At the TM level, the titanium ruthenium silicide Ti2RuSi2 (space group Immm) shows a cell volume per atom of 14.5 A^3/atom.
At the GFN1-xTB (tight binding) level, GaAl2P2As (space group P3m1) shows a cell volume per atom of 21.9 A^3/atom.
Measurements on KNO3 (R3m) find a volume of 15.92 Å³/atom (diffraction). According to DFT (LDA), potassium nitrate (KNO3) (space group R32) has a cell volume per atom of 15.6 A^3/atom.
In experiments on BiScO3 (C2), the volume is 13.73 Å³/atom (diffraction). According to TM, bismuth scandate (BiScO3) (space group R3c) has a cell volume per atom of 13.7 A^3/atom.
At the DFT-PBEsol level, B4N2PAs (space group R3m) (ε_[0001] = -0.5%, uniaxial) shows a cell volume per atom of 9.1 A^3/atom.
At the DFT (r2SCAN) level, In2AlBAs4 (space group Amm2) (at 3 GPa) shows a cell volume per atom of 22.1 A^3/atom.
At the DFT (r2SCAN) level, Ca3Sc2Os intermetallic (space group P4/mmm) shows a cell volume per atom of 28.6 A^3/atom.
At the HISS level, CuIn2AsSe2 (space group I-4m2) shows a cell volume per atom of 25.6 A^3/atom.
In experiments on unstrained LuAuGe (P63mc), the volume is 19.68 Å³/atom (diffraction). At the DFT-PBEsol level, the lutetium gold germanide LuAuGe (space group P63mc) (ε_[1-100] = -2%, uniaxial) shows a cell volume per atom of 19.4 A^3/atom.
At the DFT (r2SCAN) level, InAl4P4As (space group R3m) (ε_[1-100] = -1%, uniaxial) shows a cell volume per atom of 21.9 A^3/atom.
Experiment gives unstrained As2Se3 (C2/m) a volume of 23.13 Å³/atom (diffraction). According to r²SCAN+D3(BJ), arsenic triselenide (As2Se3) (space group C2/m) (ε_[100] = -1.5%, uniaxial) has a cell volume per atom of 23.7 A^3/atom.
At the DFT (r2SCAN) level, the magnesium zinc telluride MgZn2Te3 (space group P3m1) shows a cell volume per atom of 30.3 A^3/atom.
According to SevenNet-l3i5 (machine-learned potential), the platinum nickel aluminum germanide Pt2Ni4Al3Ge3 (space group I4/mmm) (remark: doubtful: it relaxed to a cell whose proportions differ from the given one's by over 8%) has a cell volume per atom of 13.3 A^3/atom.
According to optB88-vdW, NaCl-type chromium monocarbide (under biaxial strain of +1.6% in the (110) plane) has a cell volume per atom of 8.9 A^3/atom.
According to DFT (LDA), Ti2Ru3Ni intermetallic (space group R-3m) has a cell volume per atom of 13.8 A^3/atom.
At the DFT (r2SCAN) level, the iron palladium phosphide Fe3PdP (space group Pm-3m) shows a cell volume per atom of 14.9 A^3/atom.
According to hybrid DFT (HSE06), KAlSeTe (space group I212121) has a cell volume per atom of 33.0 A^3/atom.
At the optB88-vdW level, InGa2P2As (space group I-4m2) (under biaxial strain of +3.6% in the (001) plane) shows a cell volume per atom of 24.4 A^3/atom.
According to r²SCAN+SOC, BeZn4Se3Te2 (space group Imm2) (ε_[010] = -1.5%, uniaxial) has a cell volume per atom of 23.7 A^3/atom.
According to DFT (r2SCAN), NbRuCu4 intermetallic (space group F-43m) has a cell volume per atom of 12.6 A^3/atom.
According to hybrid DFT (HSE06), the iridium nickel magnesium boride IrNi2MgB (space group P4/mmm) has a cell volume per atom of 12.0 A^3/atom.
According to optPBE-vdW, the lanthanum aluminum indium oxide LaAlIn2O6 (space group R-3) has a cell volume per atom of 14.3 A^3/atom.
At the DFT-PBEsol level, the potassium lithium copper bromide KLiCu2Br4 (space group I222) (ε_[010] = -0.5%, uniaxial) shows a cell volume per atom of 26.7 A^3/atom.
According to DFT-PBEsol, Rb2CAs2 (space group C2/m) has a cell volume per atom of 34.0 A^3/atom.
In the lab, Rh (Fm-3m) shows a volume of 13.75 Å³/atom (diffraction). According to DFT (LDA), hcp Rh (space group P63/mmc) has a cell volume per atom of 13.3 A^3/atom.
According to PET-OMAD-S (machine-learned potential), MgCd2S3 (space group P-3m1) has a cell volume per atom of 19.0 A^3/atom.
At the hybrid DFT (HSE06) level, the magnesium gold arsenide MgAu5As (space group P4/mmm) shows a cell volume per atom of 18.6 A^3/atom.
At the PET-OMat-S (machine-learned potential) level, CaBeSbH (space group P3m1) shows a cell volume per atom of 17.4 A^3/atom.
According to rVV10, HfAu2Zn (space group Fm-3m) has a cell volume per atom of 18.4 A^3/atom.
At the HSE12s level, Ca2SiAl (space group Cmcm) shows a cell volume per atom of 23.5 A^3/atom.
According to r²SCAN+D3(BJ), HgP2 (space group P63/mmc) (at 2 GPa) has a cell volume per atom of 21.1 A^3/atom.
According to OFR2, PdNiIn2 intermetallic (space group Fm-3m) has a cell volume per atom of 16.1 A^3/atom.